optB86b-vdW predicts that zirconium silicon telluride (ZrSiTe) [P4/nmm, No. 129] has an atomic volume of 22 Å³ per atom. Measurements on ZrSiTe (P4/nmm) find a volume of 21.58 Å³/atom (diffraction).